Simulation summary

PBEsol gives InAlPAs in P3m1 a density of 4.266 g/cm³, a mean distance to the nearest neighbour of 2.436 Å, a lattice constant a of 4.078 Å, a lattice constant c of 6.695 Å and a mean distance from the Al site to its 4 nearest neighbours of 2.454 Å.

PBEsol gives full-Heusler Co$_2$FeGa a density of 9.034 g/cm³, a mean distance to the nearest neighbour of 2.440 Å, a lattice constant a of 5.636 Å and a mean distance from the Fe site to its 8 nearest neighbours of 2.440 Å. Measurements on it find a = 5.737 Å (diffraction).

PBEsol predicts that MgSnO2 in P21/m has a density of 4.570 g/cm³, a mean distance to the nearest neighbour of 2.035 Å, a lattice constant a of 4.979 Å, a lattice constant b of 3.516 Å, a lattice constant c of 7.460 Å and a β of the conventional cell of 103.1 °.

rev-vdW-DF2 gives hexagonal VMo$_3$S$_8$ in P$\bar{6}$m2, hexagonal a density of 4.666 g/cm³, a mean distance to the nearest neighbour of 2.395 Å, a lattice constant a of 3.166 Å, a lattice constant c of 24.40 Å and a mean distance from the V site to its 6 nearest neighbours of 2.353 Å.

rev-vdW-DF2 predicts that hexagonal WReS$_4$ in P$\bar{6}$m2, hexagonal has a density of 7.737 g/cm³, a mean distance to the nearest neighbour of 2.411 Å, a lattice constant a of 3.181 Å, a lattice constant c of 12.21 Å and a mean distance from the W site to its 6 nearest neighbours of 2.420 Å.

PBEsol gives trigonal InSc$_3$Al$_2$N$_6$ in P3m1, trigonal a density of 4.070 g/cm³, a mean distance to the nearest neighbour of 2.005 Å, a lattice constant a of 3.329 Å, a lattice constant c of 16.48 Å and a mean distance from the Sc site to its 4 nearest neighbours of 2.070 Å.

PBEsol gives monoclinic Te$_2$SiO$_6$ in P2$_1$/c, monoclinic a density of 5.154 g/cm³, a mean distance to the nearest neighbour of 1.816 Å, a lattice constant a of 5.092 Å, a lattice constant b of 6.740 Å, a lattice constant c of 8.652 Å and a β of the conventional cell of 124.6 °.

PBEsol predicts that hexagonal WN in P6$_3$/mmc, hexagonal has a density of 16.46 g/cm³, a mean distance to the nearest neighbour of 2.158 Å, a lattice constant a of 2.832 Å, a lattice constant c of 11.49 Å and a mean distance from the W site to its 6 nearest neighbours of 2.177 Å. In experiments on WN (hexagonal, P-6m2), the density is 15940 kg/m³.

PBE+D3(BJ) predicts that Al2PBr in Cm has a density of 2.643 g/cm³, a mean distance to the nearest neighbour of 2.367 Å, a lattice constant a of 16.75 Å, a lattice constant b of 3.821 Å, a lattice constant c of 10.41 Å and a β of the conventional cell of 111.2 °.

PBE predicts that CaF2-type PtAl$_2$ has a density of 7.874 g/cm³, a mean distance to the nearest neighbour of 2.574 Å, a lattice constant a of 5.945 Å and a mean distance from the Al site to its 4 nearest neighbours of 2.574 Å. In experiments on it, the density is 7.963 g/cm³ (X-ray) and a = 5.912 Å (anti-CaF2 type, powder XRD with LaB6 standard).

rev-vdW-DF2 predicts that Sn3MgO4 in R3m has a density of 5.287 g/cm³, a mean distance to the nearest neighbour of 2.195 Å, a lattice constant a of 3.680 Å, a lattice constant c of 71.40 Å and a mean distance from the Mg site to its 2 nearest neighbours of 2.090 Å.

r2SCAN gives orthorhombic InNa$_3$O$_2$ in Pmmm, orthorhombic a density of 3.507 g/cm³, a mean distance to the nearest neighbour of 2.252 Å, a lattice constant a of 3.367 Å, a lattice constant b of 4.405 Å, a lattice constant c of 6.887 Å and a mean distance from the Na site to its 2 nearest neighbours of 2.301 Å.

PBEsol gives PtCuAl in Imma a density of 10.99 g/cm³, a mean distance to the nearest neighbour of 2.516 Å, a lattice constant a of 4.562 Å, a lattice constant b of 5.343 Å, a lattice constant c of 7.085 Å and a mean distance from the Pt site to its 6 nearest neighbours of 2.553 Å.

PBE+D3(BJ) predicts that monoclinic InB$_5$N$_5$P in Cm, monoclinic has a density of 2.986 g/cm³, a mean distance to the nearest neighbour of 1.549 Å, a lattice constant a of 13.12 Å, a lattice constant b of 2.528 Å, a β of the conventional cell of 116.7 ° and a mean distance from the In site to its first shell of neighbours of 2.148 Å.

PBEsol predicts that cubic CoV$_2$ in Fm$\bar{3}$m, cubic has a density of 6.503 g/cm³, a mean distance to the nearest neighbour of 2.371 Å, a lattice constant a of 5.477 Å and a mean distance from the V site to its 4 nearest neighbours of 2.371 Å.

PBEsol predicts that hexagonal Sc$_7$V in P$\bar{6}$m2, hexagonal has a density of 3.415 g/cm³, a mean distance to the nearest neighbour of 3.030 Å, a lattice constant a of 3.224 Å, a lattice constant c of 19.75 Å and a mean distance from the Sc site to its 12 nearest neighbours of 3.180 Å.

PBE predicts that monoclinic Ge$_2$Si$_3$C$_5$ in Cm, monoclinic has a density of 4.311 g/cm³, a mean distance to the nearest neighbour of 1.912 Å, a lattice constant a of 10.48 Å, a lattice constant b of 3.161 Å, a lattice constant c of 7.742 Å and a β of the conventional cell of 119.5 °.

PBEsol predicts that cubic GdPd$_3$ in Pm$\bar{3}$m, cubic (+1.6% biaxial strain in the (110) plane) has a density of 11.48 g/cm³, a mean distance to the nearest neighbour of 2.844 Å, a shortest distance from Pd to its first shell of neighbours of 2.844 Å, a longest distance from Pd to its first shell of neighbours of 2.927 Å and a strain normal to the (110) plane of -1.291 %.

PBEsol predicts that PdSe2 in Pa-3 (-0.8% uniaxial strain along [110]) has a density of 7.554 g/cm³, a mean distance to the nearest neighbour of 2.492 Å, a shortest distance from Pd to its first shell of neighbours of 2.559 Å, a longest distance from Pd to its first shell of neighbours of 2.577 Å and a mean transverse strain of 0.308 %. Measurements on unstrained PdSe2 (distorted pyrite-type orthorhombic, Pbca) find a density of 6.77 g/cm³.

PBEsol gives tetragonal Cu$_2$MnPtS$_4$ in I$\bar{4}$2m, tetragonal a density of 6.083 g/cm³, a mean distance to the nearest neighbour of 2.192 Å, a lattice constant a of 5.238 Å, a lattice constant c of 10.06 Å and a mean distance from the Pt site to its 4 nearest neighbours of 2.322 Å.

PBE predicts that hexagonal PrAuPb in P6$_3$/mmc, hexagonal has a density of 11.28 g/cm³, a mean distance to the nearest neighbour of 3.043 Å, a lattice constant a of 4.937 Å, a lattice constant c of 7.603 Å and a mean distance from the Pb site to its 3 nearest neighbours of 2.851 Å. Experiment gives it a = 4.785, c = 7.681 Å (CaIn2 type, X-ray powder diffraction).

r2SCAN gives monoclinic Al$_2$ScInN$_4$ in P2/m, monoclinic a density of 5.524 g/cm³, a mean distance to the nearest neighbour of 2.112 Å, a lattice constant a of 5.258 Å, a lattice constant b of 3.062 Å, a lattice constant c of 5.333 Å and a β of the conventional cell of 109.2 °.

PBEsol predicts that monoclinic RuPdNi$_2$Si$_2$Ge$_2$ in Pm, monoclinic has a density of 8.076 g/cm³, a mean distance to the nearest neighbour of 2.355 Å, a lattice constant a of 5.519 Å, a lattice constant b of 3.150 Å, a lattice constant c of 6.226 Å and a β of the conventional cell of 90.72 °.

r2SCAN predicts that LuPb2AsSe6 in P4/mmm has a density of 6.586 g/cm³, a mean distance to the nearest neighbour of 2.729 Å, a lattice constant a of 5.203 Å, a lattice constant c of 10.60 Å and a mean distance from the Se site to its first shell of neighbours of 2.592 Å.

PBEsol predicts that orthorhombic CdMgSSe in Pmm2, orthorhombic has a density of 4.077 g/cm³, a mean distance to the nearest neighbour of 2.503 Å, a lattice constant a of 4.161 Å, a lattice constant b of 4.167 Å, a lattice constant c of 5.820 Å and a mean distance from the Mg site to its 4 nearest neighbours of 2.509 Å.

PBE predicts that beta-Sn$_3$N$_4$ in P6$_3$/m, hexagonal has a density of 5.699 g/cm³, a mean distance to the nearest neighbour of 2.052 Å, a lattice constant a of 8.938 Å, a lattice constant c of 3.472 Å and a mean distance from the Sn site to its 4 nearest neighbours of 2.059 Å. In experiments on Sn3N4 (γ, spinel, Fd-3m), the density is 7.42 g/cm³.

PBEsol gives rhombohedral ZrCrN$_2$ in R$\bar{3}$m, rhombohedral a density of 7.087 g/cm³, a mean distance to the nearest neighbour of 2.131 Å, a lattice constant a of 3.136 Å, a lattice constant c of 14.13 Å and a mean distance from the Cr site to its 6 nearest neighbours of 2.099 Å.

PBE gives W2NbC3 in P-3m1 a density of 12.80 g/cm³, a mean distance to the nearest neighbour of 2.189 Å, a lattice constant a of 3.119 Å, a lattice constant c of 7.648 Å and a mean distance from the W site to its 6 nearest neighbours of 2.193 Å.

PBEsol gives anticotunnite Na$_2$S a density of 2.056 g/cm³, a mean distance to the nearest neighbour of 2.771 Å, a lattice constant a of 7.072 Å, a lattice constant b of 4.277 Å, a lattice constant c of 8.336 Å and a shortest distance from Na to another atom of 2.725 Å. Experimentally, Na2S (cubic, Fm-3m) has a density of 1.856 g/cm³ (287 K).

rev-vdW-DF2 gives trigonal Re$_2$Se$_3$Te in P3m1, trigonal a density of 9.542 g/cm³, a mean distance to the nearest neighbour of 2.560 Å, a lattice constant a of 3.367 Å, a lattice constant c of 13.06 Å and a mean distance from the Re site to its 6 nearest neighbours of 2.582 Å.

PBEsol gives tetragonal HfZrGe$_2$O$_8$ in I$\bar{4}$m2, tetragonal a density of 6.475 g/cm³, a mean distance to the nearest neighbour of 1.810 Å, a lattice constant a of 6.675 Å, a lattice constant c of 6.250 Å and a mean distance from the Ge site to its 4 nearest neighbours of 1.749 Å.

PBE gives monoclinic Co$_2$Pd$_2$Si$_3$Ge in Pm, monoclinic a density of 7.354 g/cm³, a mean distance to the nearest neighbour of 2.348 Å, a lattice constant a of 5.447 Å, a lattice constant b of 3.315 Å, a lattice constant c of 6.097 Å and a β of the conventional cell of 90.13 °.